Calculated properties

perovskite KCoF₃ was studied in r²SCAN, with PBEsol+U's ε∞, where its static relative permittivity equals 7.3. In the lab, it shows a static permittivity of 7.04 (capacitance at 100 kHz).